How well do first-principles methods describe rhombohedral Cr2S3?

Highest zone-center phonon (calculated without LO-TO splitting)
- calculated, CHGNet 0.3.0 (machine-learned potential): 294.7 cm⁻¹
- calculated, r²SCAN: 364 cm⁻¹
- calculated, GGA-PBE: 347.7 cm⁻¹
- calculated, PBEsol+U: 367 cm⁻¹
- experiment: 363.5 cm⁻¹ (powder, Raman)